Simulation summary

formula, symmetry, system, experiment, method, remark, volume [Å³/atom]
Nb5Ru, P4/mmm, -, -, SevenNet-0 (machine-learned potential), -, 18
BaCaMnCoO5, I4/mmm, uniaxial strain ε = +1% along [001], -, MACE-MPA-0 (machine-learned potential), -, 13
K2PbBr6, I4/m, -, -, PET-OMat-S+D3(BJ) (machine-learned potential), -, 33
NaO2I, C2/c, -, -, r²SCAN, -, 16
Gd3Ga5O12 garnet, -, -, volume = 11.87 Å³/atom (diffraction), GGA-PBEsol, -, 12
Pd3ZrSSe4, P3m1, -, -, rev-vdW-DF2, -, 19
CuInSn6, R-3, -, -, SG4, -, 25
NbSe2, P63/mmc, +3% uniaxial strain along [1-100], unstrained NbSe2 (P-6m2): volume = 22.24 Å³/atom (diffraction), rev-vdW-DF2, -, 22
NbWMo4, Cmmm, -, -, HISS, -, 16
LiSr2RuO6, I4/m, -, -, LDA, doubtful, 11
HfZrSe10, Amm2, -3.6% (001) biaxial strain, -, r2SCAN+D3(BJ), -, 25
beta-As2Te3, R-3m, +2.25% biaxial strain in the (0001) plane, unstrained As2Te3 (C2/m): volume = 28.47 Å³/atom (diffraction), HSE06+D3, -, 28
Li2Si3O7, Pbcm, -, "volume = 11.95 Å³/atom (298 K, diffraction)", PET-OMat-S (machine-learned potential), -, 12
Sc3BN4, Imm2, -, -, GGA-PBEsol, -, 12
Ta4Co7Ag, R-3m, uniaxial strain ε = -1% along [1-100], -, EAM (force field), -, 14
Ti2Fe2Rh2GaAl, P-4m2, -, -, BEEF-vdW, -, 13